HSE06 run on diamond cubic silicon finished: V/N = 20.1 Å^3/atom [experimental value: volume 20.02 Å³/atom (298 K, diffraction)]
r2SCAN run on La2Rh4Zn3 (space group Cmce) finished: enthalpy of formation = -0.64 eV per atom
r2SCAN run on FeAl15Sn8O32 (space group P1) (remark: the magnetic order is undecided) finished: largest site-resolved magnetic moment = 3.66 μ_B, saturation magnetic polarisation Js = 0.07 T, min(E_non-FM) − EFM = 0.0 meV per magnetic atom
RPBE run on CuIn2AsTe2 (space group Cc), (010) surface (remark: relaxed again to a volume 9% larger than its try's) finished: E_ads(H) from RPBE = 0.18 eV